Calculated properties

CsTlBr3 (Pm-3m), +1.5% uniaxial strain along [110]
functional: DFT (PBE)
ρ: 4.705 g cm⁻³
average nearest-neighbor distance: 3.176 Å
shortest Cs–neighbor distance in the first coordination shell: 4.124 Å
distance from cesium to the furthest atom in its first coordination sphere: 4.216 Å
⟨ε⊥⟩: -0.513 %

ordered Mg0.25Zn0.75O (Amm2, no. 38)
functional: SCAN
theoretical E_gap: 1.68 eV
lab value: Mg0.25Zn0.75O (alloy, wurtzite, P63mc): band gap = 3.8 eV (film, 300 K, optical absorption)

silver(I) nitrate (AgNO3) (R-3c, no. 167)
functional: HSE06@PBE
theoretical E_gap: 3.36 eV

FeLiP (P4/nmm, no. 129), -3% strain applied along the [001] axis
functional: DFT (PBEsol)
mean atomic volume: 12.7 Å^3/atom